First-principles data

GGA-PBE gives La2WMoN6 (Pmm2, orthorhombic) a volume of 13.9 Å³ per atom.
MACE-MPA-0 (machine-learned potential) predicts that rocksalt boron nitride has a volume of 5.3 Å³ per atom. When BN (F-43m) is measured, the volume is 5.91 Å³/atom (diffraction).
GGA-PBE predicts that In2PAs (P3m1, trigonal) has a volume of 28.0 Å³ per atom.
GGA-PBE predicts that Cd2AsBr (P3m1, trigonal) has a volume of 33.1 Å³ per atom.